Calculated properties

MoO<sub>9</sub>W<sub>2</sub> [Cmmm, No. 65] by PET-OMAD-S (machine-learned potential) => average volume per atom 15 Å3/atom
MoO<sub>3</sub>S<sub>6</sub>W<sub>2</sub> [Cmmm, No. 65], at 2 GPa by GGA-PBEsol => lattice parameter a 9.036 Å, lattice parameter b 15.66 Å, c 3.755 Å, crystallographic density D<sub>x</sub> 4.401 g/cm^3, mean nearest-neighbour (NN) spacing 2.103 Å, min. O–1NN distance 1.878 Å
cubic CdF<sub>3</sub>K [Pm-3m, No. 221] by BLYP => average volume per atom 18 Å3/atom [measured: CdF3K (Pnma): volume 16.13 Å³/atom (diffraction)]
HfN<sub>2</sub>Zr [P-6m2, No. 187] by AM05 => mean density of states in a window of roughly ±0.2 eV centred on E<sub>F</sub> 0.270 states/eV per atom
GeIn2Te4 [I-4m2], at 2 GPa by GGA-PBEsol => mean density of states in a window of roughly ±0.2 eV centred on E<sub>F</sub> 0.513 states/eV per atom
Ge<sub>3</sub>N<sub>4</sub> [I-43d, No. 220], +1.5% biaxial strain in the (111) plane, other dimensions held by GGA-PBE => hole conductivity effective mass (directional harmonic mean) 1.484 m0
LiSrTiH6 [F-43m], -1% uniaxial strain along [111] by GGA-PBEsol => lattice parameter a 7.566 Å, crystallographic density D<sub>x</sub> 2.277 g/cm^3, mean nearest-neighbour (NN) spacing 1.946 Å, min. Li–1NN distance 1.921 Å, longest Li bond length in the first coordination shell 1.947 Å, ⟨ε<sub>⊥</sub>⟩ 0.326 %
CaSO4 [Pmn21] by GGA-PBE => formation enthalpy -2.2 eV per atom [measured: CaSO4 (Cmcm): formation enthalpy -1432.7 kJ/mol, or -2.4748 eV/atom (298 K)]
B2PN [P-4m2], -0.8% biaxial strain in the (001) plane by PET-OMat-S (machine-learned potential) => average volume per atom 9 Å3/atom
Cu<sub>3</sub>O<sub>12</sub>Si<sub>4</sub> [Im-3, No. 204] by r²SCAN => magnetic moment 0.1 μB per atom
MgSnZn2O4 [P-42m], +1.6% uniaxial strain along [001], other dimensions held by GGA-PBE (remark: doubtful) => hole conductivity effective mass (directional harmonic mean) 1.720 m0
Eu<sub>2</sub>Na<sub>4</sub>P<sub>4</sub>Sn [Cc, No. 9] by PBE+U => average volume per atom 26 Å3/atom
MoTe<sub>4</sub>W [P-6m2, No. 187], +1.5% biaxial strain in the (0001) plane, other dimensions held by optB88-vdW => lowest zone-center optical phonon frequency (negative if imaginary) 18.41 cm^-1
Co<sub>2</sub>GaSn [P4/mmm, No. 123] by LDA (remark: doubtful: the average over energy may be far from the value at the Fermi level itself, and can even change the other way) => mean density of states in a window of roughly ±0.2 eV centred on E<sub>F</sub> 0.461 states/eV per atom, spin polarization near E<sub>F</sub> 7.14 %
AlGa<sub>5</sub>N<sub>6</sub> [Cm, No. 8] by LDA => theoretical direct band gap 2.280 eV
As<sub>2</sub>CdFeNa<sub>2</sub> [P-4m2, No. 115], spins ferromagnetic by GGA-PBEsol => average volume per atom 21 Å3/atom
Ba<sub>2</sub>O<sub>6</sub>TiZr [Fm-3m, No. 225] by BLYP => average volume per atom 15 Å3/atom
γ-N<sub>4</sub>Si<sub>3</sub>, at 6 GPa by GGA-PBEsol => lattice parameter a 7.698 Å, crystallographic density D<sub>x</sub> 4.085 g/cm^3, mean nearest-neighbour (NN) spacing 1.795 Å [measured: N4Si3 (cubic spinel, Fd-3m): density 3.93 g/cm³ (approximate, high-pressure phase metastable at ambient pressure); N4Si3 (γ (cubic spinel), Fd-3m) at ambient pressure: a = 7.734 Å (synchrotron radiation)]
Co<sub>3</sub>Mn<sub>3</sub>Pt<sub>2</sub> [P4mm, No. 99], -2% biaxial strain in the (001) plane by GGA-PBEsol (remark: not the ground state) => magnetic moment 2.0 μB per atom
PtPI, sheet, +4% biaxial strain in its plane by GGA-PBE => elastic strain energy 27.30 meV atom⁻¹, mean normal membrane stress (tension positive) 2.556 N/m
Ge<sub>4</sub>Ni<sub>3</sub>Pd [Pm, No. 6], -0.8% uniaxial strain along [100] by GGA-PBE => mean density of states in a window of roughly ±0.2 eV centred on E<sub>F</sub> 0.324 states/eV per atom, elastic strain energy 0.438 meV atom⁻¹, uniaxial normal stress (compression negative) -1.099 GPa
MnO<sub>6</sub>Se<sub>2</sub> [P2<sub>1</sub>/c, No. 14], +1.5% uniaxial strain along [001] by WC => highest spin magnetic moment among all atomic sites 2.615 μB
CdO<sub>2</sub>Zn [P3m1, No. 156], +0.5% biaxial strain in the (0001) plane by GGA-PBE => (0001) out-of-plane strain -0.461 %
CuSe, atomically thin sheet, on the lattice of FeSe by LDA (remark: without LO-TO splitting) => highest-frequency Γ mode without LO–TO splitting 235 cm^-1